## WMoTe4 (Pm), sheet, 1 layer
PET-OMat-S (machine-learned potential) results
remark: doubtful: it includes the strain energy of another functional's geometry
formation energy: -0.2 eV atom⁻¹

## Si2N2O (Cmc21), (010) surface, 11.0 Å film
HSE06@PBE results
E_vac − E_VBM: 7.5 eV

## antifluorite Li2Se, (111) face, t_film = 6.9 Å
GGA-PBEsol results
mean NN distance: 2.535 Å
slab thickness between the outermost nuclei: 4.802 Å
shortest nearest-neighbor distance: 2.515 Å

## trigonal GaAgCs2Cl6 (P-3m1)
HSE06 hybrid DFT results
calculated lowest direct band-gap energy E_dir: 3.827 eV

## orthorhombic Sn2Au2NiAg (Cmcm)
GGA-PBE results
crystallographic density Dx: 11.15 g/cm3
mean NN distance: 2.754 Å
lattice parameter along the a axis: 12.88 Å
b-axis lattice constant: 6.315 Å
c-axis lattice parameter: 5.843 Å
average distance between Ni and its 12 nearest neighbours: 2.850 Å

## tetragonal AgCo (P4/nmm), (110) face, t_film = 3.9 Å
GGA-PBEsol results
E_vac − EF: 4.7 eV

## tetragonal InKTe2 (I4/mcm), (101) face, t_film = 8.5 Å
AM05 results
surface energy: 0.3 J/m^2

## hexagonal NbTaN2 (P-6m2), (11-20) face, t_film = 4.4 Å
GGA-PBE results
E_vac − EF: 4.1 eV

## rock-salt ScN (Fm-3m), neutral scandium-site vacancy (VSc), Sc-rich environment, 32 atoms per supercell
r2SCAN meta-GGA results
remark: doubtful
formation energy: 10.2 eV

## rock-salt SnAs (Fm-3m), neutral tin-site vacancy (VSn), As-rich environment, 32 atoms per supercell
DFT-LDA results
remark: doubtful: it includes the strain energy of another functional's geometry
formation energy: 1.5 eV

## tetragonal Ta2HfC3 (I4/mmm), (001) face, t_film = 6.7 Å
vdW-DF-cx results
remark: doubtful: the k-mesh, or the interpolation on it, may be too coarse
density of states N(E) averaged over approximately EF ± 0.2 eV: 0.245 states/eV per atom

## monoclinic K6Si2O7 (P21/c), neutral potassium-site vacancy (VK) (site 1 of 3), 30-site supercell
HSE06+D3(BJ)-ATM results
calculated maximum gap around the Fermi energy: 4.883 eV
calculated occupied-unoccupied gap: 0.000 eV
net spin magnetization integrated over the cell: 1 μB
largest local spin magnetic moment μ_spin: 0.130 μB

## monoclinic CsGeBrCl2 (Cm)
r2SCAN meta-GGA results
crystallographic density Dx: 3.520 g/cm3
mean NN distance: 2.705 Å
lattice parameter along the a axis: 7.769 Å
b-axis lattice constant: 7.703 Å
c-axis lattice parameter: 5.619 Å
conventional-cell β: 91.05 deg

## Sn2S3Se (Pmc21), sheet, 1 layer
HSE03 results
calculated band gap: 1.6 eV

## wurtzite AlSb (P63mc)
GGA-PBE results
cell volume per atom: 30 Å3/atom
experiment: AlSb (F-43m): volume = 28.86 Å³/atom (diffraction)

## monoclinic TaLuO4 (C2/m)
GGA-PBE results
CBM effective mass: 1.06 mₑ